Simulation summary

cubic N₄Si₃ | DFT (r2SCAN) | static permittivity: 12.0 [lab value: N4Si3 (amorphous): static permittivity 7.5]
indium gallium phosphide (InGa₂P₃) [I4̄m2] | DFT-PBEsol (remark: doubtful) | static permittivity: 13.4
MoSeTe [P6₃mc], (0001) biaxial strain, ε∥ = +1%, ε⊥ = 0 | PBE+D3(BJ) (remark: doubtful) | static permittivity: 17.5
ThGeO4 [I41/a], +0.75% biaxial strain in the (001) plane | DFT (r2SCAN) | static permittivity: 19.0
C₂CdO₆Zn [R3̄] | DFT-PBEsol | static permittivity: 9.8
scheelite-type INaO₄ [I4₁/a], under biaxial strain of -1.5% in the (001) plane | DFT-PBE | static permittivity: 9.0 [lab value: unstrained INaO4 (scheelite structure, I41/a): static permittivity 6.3 (polycrystal, 298 K)]
Li₂O₃Si [Cmc2₁], under biaxial strain of -1.6% in the (100) plane | DFT (LDA) | static permittivity: 6.0 [lab value: unstrained Li2O3Si (Cmc21): static permittivity 6.7 (1 kHz to 10 MHz)]
scheelite O₄SrW, ε_[001] = +2.4%, uniaxial | DFT-PBEsol | static permittivity: 9.4 [lab value: unstrained O4SrW (I41/a): static permittivity 7.9 (ceramic, microwave frequency)]
BN [F-43m], +1.2% uniaxial strain along [110] | DFT-PBE | static permittivity: 7.0 [lab value: unstrained BN (F-43m): static permittivity 7.1 (300 K, infrared reflectivity)]
ordered Ge₀.₅Si₀.₅O₂ [Cmmm], uniaxially strained by +2.4% along [001], zero transverse strain | DFT-PBEsol | static permittivity: 12.9
Na3AgS2 [Ibam] | DFT-PBEsol | static permittivity: 7.0
gallium aluminum nitride (Ga₅AlN₆) [P3m1], under biaxial strain of -1.2% in the (101̄0) plane | DFT-PBE | static permittivity: 10.2